DFT results

CdFe₂O₄ (I4₁/amd, #141) was studied in PBE+U, where its cell parameter a equals 6.226 Å and its c-axis lattice parameter equals 8.871 Å. Within DFT-PBE, PbSiSn₂ (Pmm2, #25) (+0.75% biaxial strain in the (001) plane) is found to have a strain energy per atom of 0.672 meV per atom and a ⟨σ∥⟩ (tension positive) of 0.420 GPa. Within DFT-r2SCAN, Sc3Tl (Pm-3m) is found to have a volume of 23.1 Å³/atom. KBr (Fm-3m) (on the lattice of KCl) was studied in HSE06@PBE, where its calculated Eg^dir equals 5.827 eV. Experimentally, unstrained KBr (Fm-3m) has an optical gap of 6.7 eV (lowest absorption peak). Ba₂O₆SnTi (Fm3̄m, #225) was studied in AM05, where its volume equals 13.5 Å³/atom. Within DFT (LDA), Ga₂GeTe₄ (R3m, #160) is found to have a volume of 25.8 Å³/atom. Within DFT-PBEsol, KLaO₆Ti₂ (Fm3̄m, #225) is found to have a GH of 113.3 GPa, a Young's modulus E in the Hill approximation of 284.3 GPa, a C11 of 357.0 GPa, a C12 of 111.2 GPa and a C44 of 107.3 GPa. S₂Se₂VW (P6̄m2, #187) (+2% uniaxial strain along [1-100], other dimensions held) was studied in DFT (LDA), where its calculated E_gap equals 0.00 eV. Ba₂IrO₆Sr (Fm3̄m, #225) was studied in DFT-PBEsol (remark: not the ground state), where its E_f equals -2.13 eV/atom. Within DFT (LDA), AsMn₂Na₂Sb (P4mm, #99) (-0.75% biaxial strain in the (001) plane) is found to have a net magnetization of 0.00 Bohr magnetons per atom. CsGeI₃ (R3m, #160) (+0.5% biaxial strain in the (11-20) plane) was studied in MACE-MPA-0 (machine-learned potential), where its volume equals 46.4 Å³/atom. In the lab, unstrained CsGeI3 (R3m) shows a volume of 42.79 Å³/atom (293 K, diffraction). Within DFT-PBEsol, GaIn₃N₆Sc₂ (P4mm, #99) (remark: doubtful: the gap is so narrow that the bands may be crossed or inverted) is found to have a calculated Eg^dir of 0.242 eV. Within PET-MAD-S 1.6 (machine-learned potential), CsCl-type InRh (Pm-3m) is found to have an E_f of -0.52 eV/atom. Within DFT-PBEsol, wurtzite GeSi (P6₃mc, #186) is found to have an E_f of 0.04 eV/atom. Zr2TiGeO8 (Cm) (-2.4% biaxial strain in the (010) plane) was studied in DFT-PBEsol, where its volume equals 12.6 Å³/atom. LuNbS₄ (I4̄m2, #119) was studied in MACE-MPA-0 (machine-learned potential), where its E_f equals -1.18 eV/atom.